Simulation summary

niobium monoselenide in P6_3/mmc, using the NbS cell parameters / DFT-LDA (remark: without LO-TO splitting) / highest phonon wavenumber at q = 0 (without LO–TO splitting): 323 cm-1
BaZrAs2O8 in C2/m / hybrid DFT (HSE06) / E_form: -2.33 eV/atom
Cu5Mg in R32 / DFT (PBEsol) / phonon-limited basal-plane resistivity at 300 K: 4.283 uOhm cm / ρ_ph(300 K) along c: 3.932 uOhm cm / electron-phonon coupling constant λ: 0.201 / electronic mean free path at T = 300 K: 21.73 nm
ZrTi2Se6 in P-3m1 / r2SCAN-L / near-Fermi-level density of states (DOS, window half-width ≈ 0.2 eV): 0.180 states/eV per atom
fcc Ca in Fm-3m / DFT (PBEsol) / near-Fermi-level density of states (DOS, window half-width ≈ 0.2 eV): 1.245 states/eV per atom / average electron speed at the Fermi level: 3.532 10⁵ m/s / direction-averaged Drude plasma frequency: 4.115 eV / ρ_0λ averaged over transport directions: 11.72 10⁻¹⁶ Ω m²
TaRuFe4 in F-43m / hybrid DFT (HSE06) (remark: doubtful; without LO-TO splitting) / highest phonon wavenumber at q = 0 (without LO–TO splitting): 436 cm-1
copper aluminum ditelluride in I-42d / DFT (PBEsol) / calculated bandgap energy: 1.15 eV [experimental value: band gap = 2.06 eV]
NbSn3Se8 in P2/m / r2SCAN+D3(BJ) / cell volume per atom: 25.6 A^3/atom
KRuF6 in P312 / DFT (PBEsol) / c44: 10.01 GPa / largest on-site spin moment: 1.727 μ_B / ν (Hill average): 0.357 / polycrystalline P-wave velocity: 2.427 km s⁻¹ / transverse acoustic velocity v_T in polycrystalline form: 1.143 km s⁻¹ / elastic-constant Debye temperature T_D: 143.3 K
CaZr2Pt2 in I4/mmm / PET-OMat-S (machine-learned potential) / c44: 25.31 GPa / ν (Hill average): 0.355 / polycrystalline P-wave velocity: 4.112 km s⁻¹ / transverse acoustic velocity v_T in polycrystalline form: 1.952 km s⁻¹ / elastic-constant Debye temperature T_D: 228.5 K
Sc2RuAgC in P4/mmm / DFT (r2SCAN) / theoretical density: 6.360 g/cc / average nearest-neighbor distance: 2.289 Å / cell parameter a: 4.582 Å / c: 3.865 Å / average distance from the Sc site to its 2 nearest neighbors: 2.291 Å
KGeP in R3m / SG4 / c13: 15.65 GPa / c33: 74.04 GPa / c44: 21.57 GPa / ν (Hill average): 0.225 / polycrystalline P-wave velocity: 4.865 km s⁻¹ / transverse acoustic velocity v_T in polycrystalline form: 2.897 km s⁻¹
Lu2IrNi3 in R-3m / SevenNet-0 (machine-learned potential) / E_form: -0.61 eV/atom
lithium azide in R-3m / mBEEF (remark: doubtful) / m_h* (harmonic average over directions): 2.148 mₑ
Zr2Al in I4/mcm / PET-MAD-S 1.6 (machine-learned potential) / E_form: -0.37 eV/atom
AgAuS in P2_1/m, -2% (100) biaxial strain / r2SCAN+D3(BJ) (remark: without LO-TO splitting) / highest phonon wavenumber at q = 0 (without LO–TO splitting): 322 cm-1